Calculated properties

Experiment gives Co2Si (Pnma) a density of 7.46 g/cm³ (X-ray). Within PBEsol, Co2Si (#194) is found to have a unit-cell parameter a of 3.847 angstrom, a unit-cell edge length c of 4.826 angstrom, a mass density of 7.837 g cm⁻³, a mean nearest-neighbour (NN) spacing of 2.285 angstrom, a shortest Co–X distance (X in the first shell) of 2.221 angstrom and a longest Co bond length in the first coordination shell of 2.528 angstrom.
In the lab, unstrained CrN (NaCl type, Fm-3m) shows a density of 6.1 g/cm³ (X-ray density, X-ray powder diffraction). Within PBEsol, CrN (#139) (-0.5% biaxial strain in the (001) plane) is found to have a unit-cell parameter a of 2.870 angstrom, a unit-cell edge length c of 4.065 angstrom, a mass density of 6.548 g cm⁻³, a mean nearest-neighbour (NN) spacing of 2.029 angstrom, a shortest Cr–X distance (X in the first shell) of 2.029 angstrom and a longest Cr bond length in the first coordination shell of 2.033 angstrom.
As measured, ZrNi (Cmcm) has a = 3.268, b = 9.937, c = 4.101 Å (diffraction, on the paper's own axes). B33 ZrNi (Cmcm) (at 15 GPa) was studied in PBEsol, where its unit-cell parameter a equals 3.137 angstrom, its b equals 9.595 angstrom, its unit-cell edge length c equals 3.945 angstrom, its mass density equals 8.386 g cm⁻³, its mean nearest-neighbour (NN) spacing equals 2.559 angstrom and its shortest Ni–X distance (X in the first shell) equals 2.538 angstrom.
Sn6Ni6Dy (#191) was studied in PBE, where its unit-cell parameter a equals 5.440 angstrom and its unit-cell edge length c equals 8.630 angstrom.